{"formula": "monoclinic ordered Mg₀.₄Hg₀.₄Zn₀.₂Te", "sg": "Cm", "xc": "DFT (PBEsol)", "atomic volume [Å³ per atom]": 33}
{"formula": "CoNiGeSi", "sg": "Pmc21", "xc": "SevenNet-0 (machine-learned potential)", "atomic volume [Å³ per atom]": 13}
{"formula": "tetragonal ordered AuBr₀.₅Cl₀.₅", "sg": "I4₁md", "xc": "DFT (PBEsol)", "atomic volume [Å³ per atom]": 26}
{"formula": "TiRu2GeO8", "sg": "Immm", "xc": "DFT (PBEsol)", "remark": "doubtful", "atomic volume [Å³ per atom]": 10}
{"formula": "tetragonal GaN₃Sc₂", "sg": "I4/mmm", "xc": "DFT (PBEsol)", "atomic volume [Å³ per atom]": 11}
{"formula": "tetragonal IPd₈Sb", "sg": "P4̄", "xc": "DFT (PBE)", "atomic volume [Å³ per atom]": 18}
{"formula": "monoclinic HfS₄Sn", "sg": "C2/m", "xc": "PBE+D3(BJ)", "atomic volume [Å³ per atom]": 22}
{"formula": "Ga5AlP3N3", "sg": "Cm", "xc": "DFT (PBE)", "atomic volume [Å³ per atom]": 16}
{"formula": "bcc Co", "experimental value": "Co (Fm-3m): volume 11.17 Å³/atom (diffraction)", "xc": "DFT (PBE)", "atomic volume [Å³ per atom]": 11}
{"formula": "hexagonal ordered AlAs₀.₇₅P₀.₂₅", "sg": "P6₃mc", "xc": "DFT (PBEsol)", "atomic volume [Å³ per atom]": 22}
{"formula": "rhombohedral ordered InAl₀.₅Ga₀.₅O₃", "sg": "R3", "xc": "revPBE+D3(BJ)", "atomic volume [Å³ per atom]": 11}
{"formula": "tetragonal Al₄Sr", "sg": "I4/mmm", "xc": "DFT (r2SCAN)", "atomic volume [Å³ per atom]": 22}